Ba$_{2}$OSe (space group P4/nmm)
functional: HSE06+D3
formation energy: -2.53 eV/atom

tetragonal bismuth oxyiodide
functional: r2SCAN+D4, averaged at 300 K
mean hole mass: 0.75 mₑ

thallium(I) nitrate (TlNO$_{3}$) (space group R3m)
functional: r2SCAN
volume: 16.6 Å³/atom
experimental value: TlNO3 (Pnma): volume = 15.61 Å³/atom (300 K, diffraction)

K2PdH4F8 (space group P-1)
functional: r2SCAN+rVV10
calculated band gap: 2.33 eV